Computed values

Crystal & Symmetry & System & Theory & Result & observed \\
\hline
NbRuTe4 & Pmn21 & - & r2SCAN+rVV10 & Bader volume averaged over Ru sites 16.9 Å^3; Bader volume averaged over Nb sites 14.7 Å^3; Bader volume averaged over Te sites 30.9 Å^3 & - \\
tetragonal Ca$_{4}$Sb$_{2}$N & I4/mmm & - & r2SCAN+rVV10 & EFG tensor eigenvalue V$_{zz}$ for Sb -1.36 ×10²¹ V/m²; asymmetry parameter of the electric field gradient at Sb 0.00; Sb NQCC (absolute value) 17.8 MHz; highest ν$_{NQR}$(Sb) 5.34 MHz; EFG tensor eigenvalue V$_{zz}$ for N 1.36 ×10²¹ V/m²; asymmetry parameter of the electric field gradient at N 0.00 & - \\
orthorhombic Al$_{5}$PdFeSr & Imm2 & - & r2SCAN & Fe 3d PDOS per atom integrated over occupied states 6.9; occupied Fe 3d band center relative to the Fermi level -2.40 eV; Pd 4d PDOS per atom integrated over occupied states 9.4; occupied Pd 4d band center relative to the Fermi level -4.30 eV; Al 3p PDOS per atom integrated over occupied states 2.3; occupied Al 3p band center relative to the Fermi level -3.19 eV & - \\
monoclinic FeSc$_{2}$C$_{2}$ & C2/m & - & r2SCAN & d ln M/d ln V 1.23; bulk modulus 121 GPa & - \\
orthorhombic AgLaSrSi$_{3}$ & Fmmm & - & r2SCAN & Si–Si nearest-neighbor distance 2.38 angstrom; nearest-neighbour bond length d(Ag–Si) 2.47 angstrom; nearest-neighbour bond length d(Sr–Si) 3.28 angstrom; nearest-neighbour bond length d(La–Si) 3.32 angstrom & - \\
monoclinic C$_{3}$H$_{6}$N$_{8}$O$_{3}$ & P2$_{1}$/c & - & r2SCAN+rVV10 & b-axis electron effective mass 2.5 mₑ; m$_{e}$* at 4° from [101] 3.6 mₑ; m$_{e}$* at 2° from [10$\bar{1}$] 5.8 mₑ & - \\
triclinic Fe$_{5}$Sr$_{6}$O$_{15}$ & P1 & - & HSE06 & calculated band gap E$_{g}$ 1.9 eV & - \\
monoclinic C$_{22}$H$_{12}$S$_{4}$ & C2/c & - & r2SCAN+rVV10 & cell volume per atom 11 Å^3/atom & volume = 11.47 Å³/atom (173 K, diffraction) \\
cubic WV$_{2}$Ti & Fm$\bar{3}$m & - & r2SCAN & real part of the dielectric function at 633 nm 3.8; imaginary permittivity ε″ at 633 nm 19 & - \\
orthorhombic Cs$_{2}$SbF$_{5}$ & Cmcm & 121Sb Mössbauer spectrum & r2SCAN & Sb Mössbauer shift δ (w.r.t. InSb) -4.56 mm/s; Sb quadrupole coupling constant 13.18 mm/s; EFG tensor eigenvalue V$_{zz}$ for Sb -30.1 ×10²¹ V/m²; asymmetry parameter of the electric field gradient at Sb 0.08 & - \\
CaInF3 & R3m & - & r2SCAN & bulk-to-shear modulus ratio 2.17; compressional wave velocity 3.93 km s⁻¹; transverse acoustic velocity 2.10 km s⁻¹; average speed of sound 2.34 km s⁻¹; θ$_{Debye}$ 269 K; minimal lattice thermal conductivity (k$_{min}$) 0.67 W/(m·K) & - \\
triclinic UCsH$_{2}$Cl$_{8}$ & P$\bar{1}$ & - & r2SCAN+rVV10 & magnetic moment on the uranium atom 1.09 μ_B & - \\
hexagonal Sn$_{4}$Zr$_{5}$ & P6$_{3}$/mcm & - & r2SCAN & nearest-neighbour bond length d(Zr–Sn) 2.88 angstrom; Zr–Zr nearest-neighbor distance 2.98 angstrom & - \\
Sr2LaWO6 & P-1 & - & r2SCAN+U & calculated band gap E$_{g}$ 0.8 eV & - \\
K2Ac2PaTe6 & C2/m & - & r2SCAN+rVV10 & energy above the ground-state hull 41 meV atom⁻¹; atomisation energy per atom 4.38 eV/atom; density 5.46 g/cm^3; ΔH$_{f}$ (incl. SOC) -1.522 eV/atom & - \\
CaLaAl2 & Amm2 & - & r2SCAN & cell volume per atom 29 Å^3/atom & - \\